According to PBEsol, RaMoF6 [R-3m] (+2% biaxial strain in the (11-20) plane) has a volume of 15.7 Å³ per atom.
According to r²SCAN, Pt5Ag [P4/mmm] (+0.8% biaxial strain in the (100) plane) has a volume of 15.7 Å³ per atom.
At the r²SCAN+D3(BJ) level, C8H6F3NO [P-1] (at 3 GPa) shows a volume of 8.3 Å³ per atom. Measurements on C8H6F3NO (P-1) at ambient pressure find a volume of 10.30 Å³/atom (150 K, diffraction).
At the r²SCAN level, NiGeO3 [R32] (R32 order with 75% unlike pairs) shows a volume of 9.5 Å³ per atom.
According to rev-vdW-DF2, intermetallic CuBi [Pmma] (-2% biaxial strain in the (001) plane) has a volume of 21.3 Å³ per atom.
At the PBEsol level, GaAlCuCo2Ti [Pmm2] (Pmm2 order with 0% unlike pairs) shows a volume of 12.2 Å³ per atom.
According to r²SCAN, Pb3SeO6 [R-3] (remark: doubtful: two programs disagree under PBEsol) has a volume of 14.6 Å³ per atom.
According to vdW-DF-cx, KTlZn2P2 [P-3m1] has a volume of 23.7 Å³ per atom.
According to SevenNet-l3i5 (machine-learned potential), intermetallic HfTiCoIn [P4mm] (+2% uniaxial strain along [110]) has a volume of 17.7 Å³ per atom.
At the HSE06 level, BaBi2ZrO6 (barium bismuth zirconium oxide) [R3] shows a volume of 16.6 Å³ per atom.
At the r²SCAN+rVV10 level, ordered WSe0.25Te1.75 [Pm] (+1.6% uniaxial strain along [100]) shows a volume of 25.5 Å³ per atom.
At the PBEsol level, PdNiGe2 (palladium nickel germanide) [P21/m] (at 6 GPa) shows a volume of 14.0 Å³ per atom.